Calculated properties

compound, space group, system, functional, remark, result, experiment
rhombohedral Bi, R-3m, -3% uniaxial strain along [1-100], MACE-MPA-0 (machine-learned potential), doubtful: it relaxed to a cell whose proportions differ from the given one's by over 8%, volume per atom 36.9 Å³/atom, "unstrained Bi (R-3m): volume = 35.07 Å³/atom (78 K, diffraction)"
Zn5Sn, "R32, No. 155", -, PBE, "doubtful: the cells may differ in a second way, such as a distortion that only some of them made, so their differences needn't come from the stated change", density of states N(E) averaged over approximately EF ± 0.2 eV 0.261 states/eV per atom, -
ZnSiO3, "C2/m, No. 12", -, PBE+D3(BJ), -, Zn-site bond length averaged over the 5 nearest neighbours 2.066 angstrom, -
Ag2PdH4, "I4/mmm, No. 139", -, PBEsol, doubtful: the cell is unstable against strain in DFT, c11 143.0 GPa; c12 30.46 GPa; c13 53.79 GPa; c33 153.4 GPa; c44 -30.98 GPa, -
ordered LiTa0.5Nb0.5O3, "R3, No. 146", (0001) plane strained biaxially by +1%, PBEsol, -, out-of-plane strain normal to (0001) -0.589 %, -
Fe2CoPd, "P4/mmm, No. 123", -, LDA, -, volume per atom 11.6 Å³/atom, -
Al, "Im-3m, No. 229", -, r²SCAN, -, density of states N(E) averaged over approximately EF ± 0.2 eV 0.389 states/eV per atom; energy relative to fcc 115.7 meV per atom, -
ordered AlTe0.25S0.25Se0.5, -, freestanding sheet, r²SCAN, doubtful, electron affinity 3.84 eV, -
Hf2RuNi, "P4/mmm, No. 123", (001) plane strained biaxially by -1%, PBE, -, average in-plane stress (tensile positive) -2.943 GPa, -
ZrMoCN, R3m, -, PBE, -, volume per atom 11.4 Å³/atom, -
Cu6Al5, "C2/c, No. 15", (001) plane strained biaxially by +1%, EAM (force field), -, strain energy per atom 1.526 meV per atom; average in-plane stress (tensile positive) 1.577 GPa, -
alpha-alane (AlH3), -, +1% [0001] uniaxial strain, r²SCAN, -, strain energy per atom 0.141 meV per atom; stress along the uniaxial loading direction (positive for tension) 1.176 GPa, -
ZnSnN2, "Pmc2_1, No. 26", -, r²SCAN, -, calculated band-gap energy 0.48 eV, -
ZrSiC2, "R3m, No. 160", +1.6% [0001] uniaxial strain, PBEsol, doubtful, static dielectric constant ε0 21.3, -
tetrataenite (NiFe), -, -1.6% [001] uniaxial strain, EAM (force field), without LO-TO splitting, highest optical phonon frequency at Γ 302 cm^-1, -
GeSe, -, "sheet, +1.5% biaxial strain in its plane", PW91, -, IP 4.81 eV, -
TaNb3Se8, P2/m, -, GFN1-xTB (tight binding), -, lowest optical-branch frequency at the BZ center (negative for an imaginary mode) -56.37 cm^-1, -
Ni2InSb, Fm-3m, at 2 GPa, PBE, -, density of states N(E) averaged over approximately EF ± 0.2 eV 0.510 states/eV per atom; mean magnitude of the group velocity on the Fermi surface 4.691 10⁵ m/s, -
cubic spinel CdIn2O4, -, -, PET-MAD-S 1.6 (machine-learned potential), -, volume per atom 13.9 Å³/atom, volume = 13.75 Å³/atom (diffraction)
HfSi2O6, "C222, No. 21", (100) plane strained biaxially by -2.4%, PBE0, -, calculated band-gap energy 7.34 eV, -
ordered GeSe0.5Te0.5, "R-3m, No. 166", 0.5 GPa, B3LYP, -, "calculated direct gap Eg,dir 1.096 eV", -
SnPbSSe, R3m, -, GW (G0W0 from PBE), -, calculated band-gap energy 0.23 eV, -
HfVTi2O8, "Cmm2, No. 35", (100) plane strained biaxially by +1%, PET-OMat-S (machine-learned potential), -, volume per atom 11.3 Å³/atom, -
ordered Ga0.625Al0.375Se, "P3m1, No. 156", (0001) plane strained biaxially by -2%, r2SCAN+rVV10, -, effective mass of electrons 0.60 m0, -
ReVS3Se, "P3m1, No. 156", -, PBE, -, density of states N(E) averaged over approximately EF ± 0.2 eV 0.758 states/eV per atom, -
HfNbO4, "P-4m2, No. 115", +0.75% [100] uniaxial strain, PBEsol, -, lattice parameter c 5.033 angstrom; density ρ 8.786 g/cm3; nearest-neighbor distance averaged over all atoms 2.048 angstrom; shortest Hf–neighbor distance in the first coordination shell 2.056 angstrom; longest Hf bond length in the first coordination shell 2.064 angstrom; average transverse strain -0.238 %, -
HfNbN2, C2, -, r²SCAN, -, density of states N(E) averaged over approximately EF ± 0.4 eV 0.317 states/eV per atom, -
InS, -, freestanding sheet, r²SCAN, -, calculated band-gap energy 2.09 eV, -
chalcopyrite AgInS2, -, -, PBE, -, volume per atom 25.2 Å³/atom, volume = 24.16 Å³/atom (diffraction)
delta-WN, "P-6m2, No. 187", (0001) plane strained biaxially by -1.5%, LDA, -, lowest optical-branch frequency at the BZ center (negative for an imaginary mode) 501.4 cm^-1, -
CsAuBr2Cl, "Cm, No. 8", -, PBEsol, -, volume per atom 31.8 Å³/atom, -
Ta7Fe6, R-3m, -, PBE, -, density of states N(E) averaged over approximately EF ± 0.4 eV 0.993 states/eV per atom; degree of spin polarisation around EF -10.37 %; highest spin magnetic moment among all atomic sites 1.352 μB, -